Simulation summary

crystal, space group, method, volume [Å³ per atom], expt.
CdCo2Si, Cmmm, r2SCAN+rVV10, 12.2, -
PtAs, P63/mmc, PET-MAD-S 1.6 (machine-learned potential), 17.7, -
FeB-type lanthanum monosilicide, -, DFT (PBEsol), 24.8, volume = 25.16 Å³/atom (diffraction)
InNiCoHf, F-43m, HSE06 hybrid DFT, 15.6, -
Ag2BaF12, P-4m2, HSE06+D3, 17.3, -
Ga5AlIrCa, P4mm, r2SCAN meta-GGA, 18.9, -
ZnSr2O3, Immm, DFT (PBEsol), 14.7, -
ThSi2-type uranium disilicide, -, DFT (PBEsol), 17.3, volume = 18.14 Å³/atom (diffraction)
NbNO, C2/m, DFT (PBEsol), 13.4, NbNO (P21/c): volume = 10.65 Å³/atom (diffraction)
Ga3Al3AuLa, P4mm, PET-OMAD-S (machine-learned potential), 19.4, -
CuBaSb, P63/mmc, r2SCAN meta-GGA, 29.2, -
YZn2Ga, P63/mmc, r2SCAN meta-GGA, 18.5, -
Ga2ZnPdSr, I-4m2, PET-OMat-S (machine-learned potential), 20.9, -
Ca2Ni2Zn, Immm, r2SCAN+rVV10, 18.7, -
GeSSe, Pccm, r2SCAN+D3(BJ), 27.6, -
PtAl3InGa, I212121, r2SCAN meta-GGA, 19.0, -